Simulation summary

| formula | symmetry | system | theory | remark | result | experiment |
|---|---|---|---|---|---|---|
| tetragonal zirconium germanate | I-4m2 | at 6 GPa | DFT (PBEsol) | - | lowest zone-centre optic mode frequency (negative when imaginary) 163.9 1/cm | - |
| hexagonal CaPbH4 | P-6m2 | - | MS2 | - | DOS within ~0.2 eV of EF 0.051 states/eV per atom | - |
| tetragonal SmCo2Ge2 | I4/mmm | biaxial ε∥ = -1.6%, (001) plane | MACE-MPA-0 (machine-learned potential) | - | strain energy Es 4.269 meV per atom; average in-plane normal stress (+ tensile, − compressive) -2.609 GPa | - |
| Zr10AlPb6Sn | P-31m | - | DFT-LDA | - | DOS within ~0.4 eV of EF 0.637 states/eV per atom | - |
| trigonal ReVS3Se | P3m1 | - | DFT (PBE) | doubtful: it includes the strain energy of another functional's geometry | E_f -0.52 eV atom⁻¹ | - |
| trigonal LiNi2P | P-3c1 | - | DFT (PBE) | - | unit-cell parameter a 6.731 angstrom; unit-cell edge length c 6.747 angstrom | - |
| monoclinic Co5PdNi | Cm | biaxial ε∥ = +2%, (001) plane | DFT (PBE) | - | average volume per atom 11.8 Å3/atom | - |
| Sr4Cl5F3 | P-43m | on the lattice of Ca4Cl5F3 | HSE06@PBE | - | calculated smallest valence-to-conduction band gap at the same k-point 6.931 eV | - |
| hexagonal molybdenum mononitride | P63/mmc | - | vdW-DF2 | - | DOS within ~0.2 eV of EF 0.458 states/eV per atom | - |
| trigonal ScGe2SbTe5 | P3m1 | - | DFT-LDA | doubtful: it includes the strain energy of another functional's geometry | E_f -0.39 eV atom⁻¹ | - |
| RuCo2Cu | C2/m | +1.2% uniaxial strain along [010] | SevenNet-0 (machine-learned potential) | not the ground state | average volume per atom 12.0 Å3/atom | - |
| monoclinic In3GaP2As2 | Cm | +1% strain along [010], no Poisson relaxation | HSE06@PBE | - | calculated band gap Eg 0.80 eV | - |
| orthorhombic Sr2CaF6 | Immm | biaxial ε∥ = +3.6%, (001) plane | r2SCAN0 | - | calculated band gap Eg 9.98 eV | - |
| rhombohedral ZrWSiN | R3m | at 20 GPa | DFT (PBE) | - | DOS within ~0.2 eV of EF 0.555 states/eV per atom; average band velocity magnitude at EF 3.973 10⁵ m/s | - |
| rhombohedral PtCu4 | R-3m | - | r2SCAN meta-GGA | - | DOS within ~0.2 eV of EF 0.321 states/eV per atom | - |
| L12 MgAg3 | - | (001) plane strained biaxially by +1.5%, remaining dimensions unchanged | DFT (PBEsol) | without LO-TO splitting | maximum zone-center phonon frequency (no LO-TO splitting) 216 1/cm | - |
| tetragonal SrCaAl2O6 | P4/mmm | - | LDA (VWN) | - | DOS within ~0.2 eV of EF 0.643 states/eV per atom | - |
| monoclinic iron phosphorus trisulfide | C2/m | biaxial ε∥ = +2.4%, (001) plane | rev-vdW-DF2 | not the ground state | calculated smallest valence-to-conduction band gap at the same k-point 0.217 eV | - |
| rhombohedral Cs2LiScCl6 | R-3m | - | DFT-LDA | - | average volume per atom 24.9 Å3/atom | volume 27.66 Å³/atom (diffraction) |
| In2NCl | R3m | - | PET-OMAD-S+D3(BJ) (machine-learned potential) | - | average volume per atom 20.8 Å3/atom | - |
| cubic niobium phosphide | Fm-3m | - | DFT (PBE) | without LO-TO splitting | maximum zone-center phonon frequency (no LO-TO splitting) 280 1/cm | NbP (non-centrosymmetric body-centred tetragonal (NbAs type), I41md): highest zone-centre phonon 389.2 cm⁻¹ (single crystal, 300 K, polarized micro-Raman) |
| orthorhombic BC2As | Pmm2 | biaxial ε∥ = -1%, (100) plane | r2SCAN meta-GGA | - | DOS within ~0.2 eV of EF 0.007 states/eV per atom | - |
| orthorhombic HgMn2O4 | Fddd | - | PBE+U | - | largest atomic spin magnetic moment 3.880 Bohr magnetons | - |
| tetragonal SnSi7 | I-42m | - | DFT-LDA | - | bulk modulus B0 85 GPa | - |
| rhombohedral magnesium metasilicate | R3c | -1.6% [1-100] uniaxial strain | revPBE | - | calculated smallest valence-to-conduction band gap at the same k-point 5.021 eV | unstrained MgSiO3 (enstatite, Pbca): band gap 8.8 eV (300 K, normal-incidence specular reflectance) |
| orthorhombic FeCdIn8 | C222 | applied [010]–[100] shear of +3.6% | DFT (PBEsol) | - | nearest-neighbor distance averaged over all atoms 2.699 angstrom; shortest In–neighbor distance in the first coordination shell 2.645 angstrom; maximum first-shell bond length around indium 3.515 angstrom | - |
| alpha-quartz SiO2 | P3221 | +3% biaxial strain in the (0001) plane, other dimensions held | r2SCAN+D3(BJ)-ATM | - | εs 4.4 | unstrained SiO2 (hexagonal, P3121): static permittivity 4.5 (at 1 MHz) |
| tetragonal Ba2TiSnO6 | P4/mmm | - | DFT (PBE) | doubtful | calculated band gap Eg 2.08 eV | - |
| monoclinic molybdenum ditelluride | - | -1% [010] uniaxial strain | r2SCAN+D3(BJ) | - | average volume per atom 25.7 Å3/atom | unstrained MoTe2 (P63/mmc): volume 24.96 Å³/atom (diffraction) |
| rhombohedral Zr4CN3 | R-3m | biaxial ε∥ = +1.2%, (0001) plane | PW91 | - | DOS within ~0.2 eV of EF 0.299 states/eV per atom | - |
| monoclinic VFeTiO5 | Cm | - | r2SCAN meta-GGA | doubtful: it includes the strain energy of another functional's geometry | E_f -2.55 eV atom⁻¹ | - |
| tetragonal Ti2PdZn | P4/mmm | biaxial ε∥ = -1%, (001) plane | MACE-MPA-0 (machine-learned potential) | without LO-TO splitting | maximum zone-center phonon frequency (no LO-TO splitting) 215 1/cm | - |